Calculated properties

With HSE06, we obtain for SbVO4 [C2] a volume of 18 A^3/atom. Calculations on Cd6S5Se [P31m] with Stillinger-Weber (force field) yield a volume of 25 A^3/atom. With PET-OMat-S (machine-learned potential), we obtain for RhCu3 [Pmmm] a volume of 12 A^3/atom. Calculations on Sn4SSe3 [R-3m] (-2.4% strain applied along the [1-100] axis) with HSE06 yield a volume of 26 A^3/atom. Calculations on ZrCoPtZn [F-43m] with PBEsol yield a volume of 15 A^3/atom. Calculations on MoGaB4 [P6/mmm] with OFR2 (remark: doubtful: it relaxed to a cell whose proportions differ from the given one's by over 8%) yield a volume of 10 A^3/atom. Calculations on Ca2Cu4SeO3 [Cm] with PBEsol yield a volume of 14 A^3/atom. With PBEsol, we obtain for HfZr2TiO8 [Pm] a volume of 20 A^3/atom. With rMS-RPBEl, we obtain for CaCuO2 [P4/mmm] (-0.75% strain applied along the [110] axis) a volume of 12 A^3/atom. Calculations on lautite (CuAsS) with HSE06 yield a volume of 20 A^3/atom. In the lab, CuAsS (Pnma) shows a volume of 19.37 Å³/atom (diffraction). Calculations on brookite TiO2 (+0.8% strain applied along the [001] axis) with r2SCAN+D3(BJ)-ATM yield a volume of 11 A^3/atom. When unstrained TiO2 (Pbca) is measured, the volume is 10.72 Å³/atom (diffraction). Calculations on BaB2SiS6 [P1] with HSE06 yield a volume of 19 A^3/atom. With LDA, we obtain for B2Ga4As3Sb3 [P3m1] a volume of 22 A^3/atom. Calculations on TaPt2S3Te3 [Cm] with HSE06+D3(BJ) yield a volume of 21 A^3/atom. With r2SCAN, we obtain for RaPtBr6 [R-3m] a volume of 32 A^3/atom. Calculations on AgLaTiO4 [P4/nmm] with r2SCAN yield a volume of 14 A^3/atom. As measured, AgLaTiO4 (P4/nmm) has a volume of 13.31 Å³/atom (diffraction). Calculations on Pt3Au2 [P-3m1] with MS0 yield a volume of 15 A^3/atom. Calculations on Ca2MgNP [P4/mmm] with revPBE0 yield a volume of 19 A^3/atom. With LDA, we obtain for MgLaCuP2 [Cm] a volume of 20 A^3/atom. Calculations on VCu [P4/mmm] with PET-OMat-S (machine-learned potential) yield a volume of 13 A^3/atom. Calculations on Zr2TiS3H3Br3 [Cm] with rVV10 yield a volume of 18 A^3/atom. With PBEsol, we obtain for rhombohedral perovskite BiAlO3 a volume of 11 A^3/atom. Calculations on TiNbC2 [Pmm2] with MACE-MPA-0 (machine-learned potential) yield a volume of 11 A^3/atom. Calculations on MoCu2Ni [P4/mmm] with SOGGA yield a volume of 12 A^3/atom. With PET-OMat-S (machine-learned potential), we obtain for MgZn2HgTe4 [Pm] a volume of 33 A^3/atom. With HSE06, we obtain for LiAgZnGeTe4 [I-4] a volume of 30 A^3/atom. With PBEsol, we obtain for CsZn4P2As [P4/mmm] a volume of 21 A^3/atom. With HSE06, we obtain for Ba10CaLa [I4/mmm] (remark: doubtful: it relaxed to a cell whose proportions differ from the given one's by over 8%) a volume of 63 A^3/atom. Calculations on Sc3Bi2Se [Immm] with optB86b-vdW yield a volume of 25 A^3/atom. With r2SCAN, we obtain for PtPdSi [F-43m] a volume of 15 A^3/atom. Calculations on Rb3AuI2 [I4/mmm] with r2SCAN+D3(BJ) yield a volume of 47 A^3/atom. With SCAN+rVV10, we obtain for Li2ScO6Cl [R-3] a volume of 9 A^3/atom.